First-principles data

1. Ti2CdAu (P4mm), 1 + 1 superlattice: GGA-PBEsol formation energy from the elements -0.26 eV/atom
2. monoclinic CaPbCu4O6 (#11), superlattice with a 2 + 2 repeat: r²SCAN formation energy from the elements -1.16 eV/atom
3. trigonal VMoWSi3C6 (#156), superlattice with a 2 + 2 repeat: r²SCAN formation energy from the elements 0.10 eV/atom
4. rhombohedral BaHgO2 (#166): r²SCAN formation energy from the elements -1.79 eV/atom
5. cubic HfMn4Zn (#216): r²SCAN (remark: doubtful: a missing or small moment may come from starting with too little spin, or none) formation energy from the elements 0.22 eV/atom
6. Hf4Cr2ZnCd (Pmmm), 2 + 2 superlattice: r²SCAN+rVV10 formation energy from the elements 0.04 eV/atom
7. orthorhombic Cu2GeSe3 (Imm2): r²SCAN formation energy from the elements -0.30 eV/atom [expt.: formation enthalpy = -173.9 kJ/mol (298 K, EMF)]
8. tetragonal TaCoMo (#115), superlattice with a 2 + 2 repeat: GGA-PBEsol formation energy from the elements -0.03 eV/atom
9. orthorhombic TaTiIr10 (#47), superlattice with a 1 + 1 repeat: GGA-PBEsol formation energy from the elements -0.43 eV/atom
10. rhombohedral Sc4Te2SeS (#160), superlattice with a 2 + 2 repeat: PET-OMAD-S (machine-learned potential) formation energy from the elements -1.56 eV/atom
11. trigonal NaScS2 (#156): r²SCAN formation energy from the elements -2.02 eV/atom
12. orthorhombic Hf2ZnN (#63): HSE06 (remark: doubtful: it includes the strain energy of another functional's geometry) formation energy from the elements -1.02 eV/atom
13. tetragonal CsKGa2Pb2 (#99): GGA-PBEsol formation energy from the elements -0.14 eV/atom
14. rhombohedral ordered Ta1.5Nb1.5Te (#148), superlattice with a 2 + 2 repeat: r²SCAN formation energy from the elements -0.09 eV/atom
15. monoclinic BaAu2AlGa (#11), superlattice with a 2 + 2 repeat: GGA-PBEsol formation energy from the elements -0.61 eV/atom
16. monoclinic TaNb2In (#10), superlattice with a 1 + 1 repeat: HSE06 formation energy from the elements 0.17 eV/atom
17. orthorhombic NbSiC2 (#26): PET-MAD-S 1.6 (machine-learned potential) formation energy from the elements -0.05 eV/atom
18. TlKCdO2 (I4mm): SevenNet-l3i5+D3(BJ) (machine-learned potential) (remark: doubtful: it relaxed to a cell whose proportions differ from the given one's by over 8%) formation energy from the elements -0.85 eV/atom
19. tetragonal Sr2Y2O4IBr (#99), superlattice with a 1 + 1 repeat: MACE-MPA-0 (machine-learned potential) formation energy from the elements -2.93 eV/atom
20. hexagonal Sc2GaS (#194): SevenNet-l3i5 (machine-learned potential) formation energy from the elements -1.21 eV/atom
21. NiB (Cmcm): HSE06 formation energy from the elements -0.24 eV/atom [expt.: formation enthalpy = -46 kJ/mol (quoted from thermochemical reference data)]
22. In8BiSb (P-3m1), 1 + 1 superlattice: vdW-DF3-opt2 (remark: doubtful: it includes the strain energy of another functional's geometry) formation energy from the elements 0.03 eV/atom
23. rhombohedral NaLiPbGeBr6 (#146): r²SCAN formation energy from the elements -1.30 eV/atom
24. orthorhombic V4W2MnFe (#25): r²SCAN (remark: doubtful: the cells may be in different spin or electronic states, so their differences needn't come from the stated change) formation energy from the elements -0.07 eV/atom